Computed values

Compound & Symmetry & Case & Method & Remark & Result & experimental value \\
\hline
MnTe & Cmc2$_{1}$, no. 36 & +1.2% isotropic strain within the (100) plane & PBEsol+DMFT & - & largest persistent d-electron local moment in the paramagnet 4.761 Bohr magnetons; highest instantaneous on-site magnetic moment of the d electrons 4.786 Bohr magnetons & - \\
alpha-V2O5 & Pmmn & +1.5% biaxial strain in the (100) plane & r²SCAN & - & first-shell V bond distance (max.) 2.060 angstrom; (100) out-of-plane strain -0.919 % & - \\
rhombohedral KNbO3 & R3m & -1.5% uniaxial strain along [1-100] & r²SCAN & - & strain energy 1.301 meV/atom; uniaxial normal stress (compression negative) -2.630 GPa & - \\
Na$_{2}$PbOTe & P4/mmm, no. 123 & - & r2SCAN+D3(BJ) & - & strong-absorption edge at α = 10 × 10⁴ cm⁻¹ 1.025 eV; reflectance at 589 nm 37.31 %; refractive index at 589 nm 3.799; imaginary refractive index (589 nm) 1.099; refractive index at 193 nm 1.619; imaginary refractive index (193 nm) 1.327 & - \\
MgLaPtGe2 & I-4m2 & - & WC & - & lowest q = 0 optical phonon frequency ν$_{opt}$ (minus sign if imaginary) 70.49 cm⁻¹ & - \\
SrTa$_{2}$O$_{6}$ & P$\bar{3}$1m, no. 162 & - & MS2 & - & volume 14.5 Å³/atom & SrTa2O6 (Pnma): volume 13.12 Å³/atom (diffraction) \\
In2GaAlAs4 & Amm2 & - & GGA-PBEsol & - & lowest q = 0 optical phonon frequency ν$_{opt}$ (minus sign if imaginary) 42.28 cm⁻¹; mean κ$_{lat}$ (T = 300 K) 16.40 W/m-K; average lattice thermal conductivity of the isotopically pure crystal at room temperature 16.45 W/m-K & - \\
Nb$_{4}$AuZnC$_{2}$ & P$\bar{6}$m2, no. 187 & - & PET-MAD-S 1.6 (machine-learned potential) & - & formation enthalpy -0.47 eV per atom & - \\
Nb$_{3}$Ru & Immm, no. 71 & - & PET-OMAD-S (machine-learned potential) & - & volume 16.4 Å³/atom & - \\
γ′-Ni3Al & Pm-3m & +2.4% biaxial strain in the (110) plane & GGA-PBEsol & - & volume 11.3 Å³/atom & - \\
PbGe$_{7}$ & I$\bar{4}$2m, no. 121 & - & BEEF-vdW & - & volume 26.6 Å³/atom & - \\
SrAgSCl & P4/nmm, no. 129 & -2.4% uniaxial strain parallel to [001] & LDA & - & computed direct band gap 1.056 eV & - \\
Ta4Nb3 & P6/mmm & -2.4% biaxial strain in the (0001) plane & MACE-MPA-0 (machine-learned potential) & - & lowest q = 0 optical phonon frequency ν$_{opt}$ (minus sign if imaginary) 80.27 cm⁻¹ & - \\
HfSe$_{2}$Br$_{2}$ & C2/m, no. 12 & - & BEEF-vdW & - & m$_{h}$* (harmonic average over directions) 2.516 mₑ & - \\
SrCaPb$_{2}$O$_{6}$ & Pmc2$_{1}$, no. 26 & - & LMBJ & - & computed direct band gap 1.385 eV & - \\
NaAgYInI$_{6}$ & R3, no. 146 & -2% isotropic strain within the (0001) plane & GGA-PBEsol & without LO-TO splitting & top zone-centre optical mode 164 cm⁻¹ & - \\